crystal & space group & experiment & functional & result \\
\hline
antifluorite Li2O & - & volume = 8.23 Å³/atom (diffraction) & r2SCAN meta-GGA & mean atomic volume 8.0 Å3/atom \\
TlLaSe2 & R-3m & - & HSE06 hybrid DFT & theoretical energy band gap 2.08 eV \\
yavapaiite-type BaGe(PO4)2 & - & - & r²SCAN0 & theoretical energy band gap 8.03 eV \\
GdZrF7(001) slab & P2_1 & - & r²SCAN+rVV10 & ionisation energy 10.37 eV \\